compound & space group & system & experimental value & functional & remark & electron effective mass m* [mₑ] \\
\hline
cubic AlSb & F-43m, no. 216 & - & electron mass 0.29 m_e (zincblende, conductivity) & GLLB-SC & - & 0.35 \\
Zn2STe & R3m & -0.5% uniaxial strain along [0001] & - & LDA & - & 0.11 \\
tetragonal InAl2Sb3 & I-4m2, no. 119 & - & - & GGA-PBEsol & - & 0.05 \\
GaAlN2 & P3m1 & - & - & r²SCAN+D3(BJ) & - & 0.25 \\
GaAlO3 & R3m & -0.5% biaxial strain in the (0001) plane & - & PBE+D3(BJ) & - & 0.31 \\
tetragonal TiSiC2 & P-4m2, no. 115 & - & - & GGA-PBE & - & 0.51 \\
2H-AlN & - & biaxially strained by +4.5% in the (0001) plane & - & GGA-PBE & - & 0.27 \\
antifluorite Na2O & - & ε = -3% along [001], all other strain components zero & - & optB88-vdW & - & 0.34 \\
SrSe & Fm-3m & on the lattice of BaSe & - & rSCAN & - & 0.23 \\
chalcopyrite AgAlTe2 & - & - & - & optB88-vdW & - & 0.10 \\
rhombohedral MgGeO2 & R-3m, no. 166 & - & - & SCAN & - & 0.52 \\
tetragonal K2PdBr4 & P4/mmm, no. 123 & uniaxial strain ε = +2% along [001] & - & WC & - & 0.77 \\
T2-MgAl2C2 & P-3m1 & at 4 GPa & - & GGA-PBE & - & 0.36 \\
rhombohedral Li8SnO6 & R-3, no. 148 & - & - & GGA-PBEsol & - & 0.61 \\
Li8Te3O & Pm-3m & - & - & LDA & - & 0.39 \\
cubic BP & - & biaxially strained by -0.75% in the (110) plane & unstrained BP (zincblende, F-43m): electron mass 0.67 m_e (300 K) & GFN1-xTB (tight binding) & - & 0.52 \\
rock-salt MgO & - & [001], [110] shear strain component = +1.5% & - & PBE+D4 & - & 0.35 \\
trigonal GaAl2NP2 & P3m1, no. 156 & - & - & optB88-vdW & doubtful: the gap is so narrow that the bands may be inverted & 0.18 \\
trigonal ZnSiN2 & P3m1, no. 156 & biaxially strained by +1% in the (0001) plane & - & mBJ & - & 0.30 \\
hexagonal CuBr & P6_3mc, no. 186 & lattice fixed to that of CuCl & unstrained CuBr (cubic (Td), F-43m): electron mass 0.25 m_e (single crystal) & GFN1-xTB (tight binding) & - & 0.24 \\
zinc-blende CdSe & F-43m & +1.6% biaxial strain in the (111) plane & CdSe (F-43m): electron mass 0.119 m_e (film, doped, 10.5 nm, 4.2 K, cyclotron resonance) & PBEsol+D3(BJ) & - & 0.04 \\
cristobalite-type BAsO4 & I-4, no. 82 & at a pressure of 3 GPa & - & GGA-PBE & - & 0.69 \\
zinc-blende CdTe & F-43m, no. 216 & biaxially strained by +0.5% in the (001) plane & unstrained CdTe (F-43m): electron mass 0.1 m_e (298 K) & GGA-PBE & - & 0.05 \\
tetragonal CsSnP & P4/nmm, no. 129 & - & - & RPBE & - & 1.25 \\